Computed values

CrVO4 (chromium(III) vanadate) (space group Imma) | r2SCAN+U | average volume per atom: 10.1 Å^3/atom [lab value: CrVO4 (Cmcm): volume = 11.38 Å³/atom (diffraction)]
Cu2In2SSe3 (space group C2) | r2SCAN | average volume per atom: 23.7 Å^3/atom
Ir3Te4 (space group R-3m) | rev-vdW-DF2 | average volume per atom: 23.4 Å^3/atom
Mg6GeO8 (space group Fm-3m) | r2SCAN | average volume per atom: 9.8 Å^3/atom
Zn2Mo3O8 (space group P63mc) | r2SCAN | average volume per atom: 11.0 Å^3/atom [lab value: volume = 11.06 Å³/atom (293 K, diffraction)]
O4WZr (space group C2/m) | r2SCAN+U | average volume per atom: 12.3 Å^3/atom
NaMgScTeSe2 (space group Imm2) | r2SCAN | average volume per atom: 23.7 Å^3/atom
NaS2 (space group I-42d) | r2SCAN+rVV10 | average volume per atom: 21.9 Å^3/atom [lab value: volume = 22.62 Å³/atom (diffraction)]
BaO3Tc (space group Pm-3m) | HSE06 | average volume per atom: 13.0 Å^3/atom
As3IrSi3 (space group Cmc21) | r2SCAN | average volume per atom: 18.7 Å^3/atom
BiCs3SrTe3Zr (space group P21) | r2SCAN | average volume per atom: 48.5 Å^3/atom
YCu3Be2 (space group P6/mmm) | r2SCAN | average volume per atom: 13.3 Å^3/atom
LiY2Mg2AlB12 (space group Pnma) | r2SCAN | average volume per atom: 9.9 Å^3/atom
HfZrO4 (hafnium zirconate) (space group Cmmm) | r2SCAN | average volume per atom: 12.7 Å^3/atom
PbSiF6 (lead fluosilicate) (space group P2/c) | r2SCAN+rVV10 | average volume per atom: 12.0 Å^3/atom
S3Se3Te2W4 (space group R3m) | r2SCAN+rVV10 | average volume per atom: 21.1 Å^3/atom
Be5Te4Se (space group I-4m2) | r2SCAN+rVV10 | average volume per atom: 21.3 Å^3/atom
ORb10 (space group P4/mmm) | r2SCAN | average volume per atom: 96.1 Å^3/atom
Zr7N8 (space group Fm-3m) | r2SCAN | average volume per atom: 12.7 Å^3/atom
BiMgO3 (space group R3) | r2SCAN | average volume per atom: 12.6 Å^3/atom
As4Ge2MgZn (space group Pc) | r2SCAN+rVV10 | average volume per atom: 23.4 Å^3/atom
Al2Dy4LiO12Ta (space group P-1) | r2SCAN+rVV10 | average volume per atom: 10.8 Å^3/atom
Pt2IrTeSe5 (space group P2/m) | r2SCAN | average volume per atom: 23.2 Å^3/atom
Cs3YBi2 (space group Ibam) | r2SCAN | average volume per atom: 53.5 Å^3/atom